First-principles data

Formula; Symmetry; System; Functional; Remark; Computed VBM–CBM gap [eV]; experiment
quartz-type germania; -; strained +6.75% in shear between [1-100] and [11-20]; GW (G₀W₀@r²SCAN); -; 6.42; unstrained GeO2 (hexagonal, quartz type, P3121): band gap 6.6 eV
YGaI4; C2/m; -; DD-RSH-CAM; -; 2.38; -
CSe2V2; R-3m, #166; constrained to the Nb2CSe2 lattice; HSE12s; -; 0.00; -
B20 PtAl; P213; -; HISS; -; 0.00; band gap 0 eV (cubic chiral B20 (FeSi type), metallic, no gap)
ordered Ga0.2Al0.8P; Imm2, #44; constrained to the GaAl4As5 lattice; DD-r²SCANH; -; 2.66; -
Cu3Hg2Pt; P-3m1, #164; -; DFT (PBEsol); -; 0.00; -
F4O2Rb2W; C2/m, #12; -; DFT (PBEsol); -; 2.48; -
In2MoTi3; P4/mmm, #123; -; hybrid DFT (HSE06); -; 0.00; -
AgGaMgSe3; Cm, #8; -; DFT (PBEsol); -; 0.21; -
Ni3RhTa2; R-3m, #166; -; hybrid DFT (HSE06); -; 0.00; -
BN2Sc; P2/m, #10; -; hybrid DFT (HSE06); -; 0.00; -
CdCu; P-6m2, #187; -; mBEEF; -; 0.00; -
BaLi2Se2; I4/mmm, #139; constrained to the Li2BaTe2 lattice; PBEsol+D3; -; 1.98; -
CuSiSr; P63/mmc, #194; -; hybrid DFT (HSE06); -; 0.00; -
Al4As7Ga3; I-4m2, #119; -; LC-ωPBE; -; 6.11; -
AgInO4Zn2; I-42m, #121; -2% uniaxial deformation along [110]; hybrid DFT (HSE06); -; 1.18; -
MoSi4Ta2Ti; Pmm2, #25; -; r²SCAN+SOC; -; 0.00; -
Cd3HgSb4As4; R3m; +4.5% biaxial strain in the (0001) plane; DFT (r2SCAN); -; 0.00; -
Cd3HgSTe3; P3m1; -0.5% uniaxial strain along [11-20]; SOGGA11-X; -; 2.09; -
Cs2RbI3; P-3m1; -; r²SCAN+D3(BJ); -; 4.42; -
CoNiPt2; P4/mmm, #123; -; hybrid DFT (HSE06); -; 0.00; -
BaGaPdSi2; I4mm, #107; -; LAK; -; 0.00; -
h-MgO; P63/mmc; +0.75% biaxial strain in the (11-20) plane; DFT (r2SCAN); -; 4.07; unstrained MgO (Fm-3m): band gap 7.8 eV (direct)
O6PbSr2Zr; P21/c, #14; -; r²SCAN50; -; 6.95; -
potassium zirconate; Cmmm, #65; -; DFT (r2SCAN); -; 2.70; -
Ge2HfLaPt2; P-3m1, #164; -; hybrid DFT (HSE06); -; 0.00; -
AsHfMgP; P2/m, #10; -; optB88-vdW; -; 0.00; -
AuIn4Sb5; R3m, #160; -; AM05; -; 0.00; -
cadmium diarsenide; I4122, #98; -1.6% uniaxial deformation along [001]; TASK; -; 0.97; unstrained CdAs2 (tetragonal, I4122): band gap 1.0 eV
As4Mg3P2Sr3; P-62m, #189; -; HISS; doubtful; 0.60; -
fluorite-type tin dioxide; -; -; DFT (LDA); -; 0.32; SnO2 (rutile, P42/mnm): band gap 3.5 eV
AlGaTe3; Cc, #9; -; hybrid DFT (HSE06); -; 1.13; -